- Mg3Ru3Ga2B (P31m), Si substituting for Ga, 1 in 6: r2SCAN unit-cell parameter a 6.764 Å, unit cell dimension c 3.129 Å, avg. dopant–NN distance (9 neighbors) 2.596 Å, volume change per atom -0.610 %
- Zr4NbNi5Sn5 (R3m), substitutional Ge on the Sn site (site 5 of 5), 1 out of 15: r2SCAN unit-cell parameter a 4.289 Å, unit cell dimension c 52.57 Å, avg. dopant–NN distance (4 neighbors) 2.577 Å, volume change per atom -0.783 %
- IrF3 (R-3c): r2SCAN unit-cell parameter a 4.941 Å, unit cell dimension c 13.72 Å, mass density 8.558 g/cm3, average nearest-neighbor distance 2.012 Å, shortest interatomic distance d_min 2.012 Å [measured: a = 4.94, c = 13.819 Å (VF3 type)]
- tetragonal diplatinum silicide, substitutional Sn on the Pt site, 1 out of 16: r2SCAN unit-cell parameter a 3.962 Å, unit cell dimension c 6.052 Å, avg. dopant–NN distance (10 neighbors) 2.767 Å, volume change per atom 2.521 %
- Ge5Te6 (C2/m): rVV10 unit-cell parameter a 7.417 Å, lattice constant b 4.217 Å, unit cell dimension c 20.75 Å
- Ca3Au4 (R-3), Zn substituting for Au (site 1 of 3), 1 in 16: r2SCAN unit-cell parameter a 13.81 Å, unit cell dimension c 5.897 Å, avg. dopant–NN distance (8 neighbors) 2.956 Å, volume change per atom 0.020 %
- L21 TmAg2In: PBEsol unit-cell parameter a 6.893 Å, mass density 10.13 g/cm3, average nearest-neighbor distance 2.985 Å, shortest interatomic distance d_min 2.985 Å [measured: a = 6.867 Å (diffraction)]
- plutonium dihydride (Fm-3m), substitutional W on the Pu site, 1 out of 8: PBEsol (remark: not the ground state) unit-cell parameter a 5.118 Å, avg. dopant–NN distance (8 neighbors) 1.891 Å, volume change per atom -7.133 %
- spinel GeCu2O4, substitutional Zn on the Cu site, 1 out of 8: HSE06 (remark: not the ground state) unit-cell parameter a 5.599 Å, unit cell dimension c 9.574 Å, avg. dopant–NN distance (4 neighbors) 2.003 Å, volume change per atom -1.858 %
- TiTaNbIr (F-43m): r2SCAN unit-cell parameter a 6.368 Å
- Au4In5Sn3 (I-42m), substitutional Hg on the In site (site 3 of 3), x_Hg = 20%: r2SCAN (remark: doubtful: the k-mesh, or the interpolation on it, may be too coarse) unit-cell parameter a 6.629 Å, unit cell dimension c 13.20 Å, volume change per atom -0.354 %
- Sc4C3 (I-43d), As substituting for C, 1 in 12: r2SCAN unit-cell parameter a 7.319 Å, avg. dopant–NN distance (4 neighbors) 2.525 Å, volume change per atom 4.841 %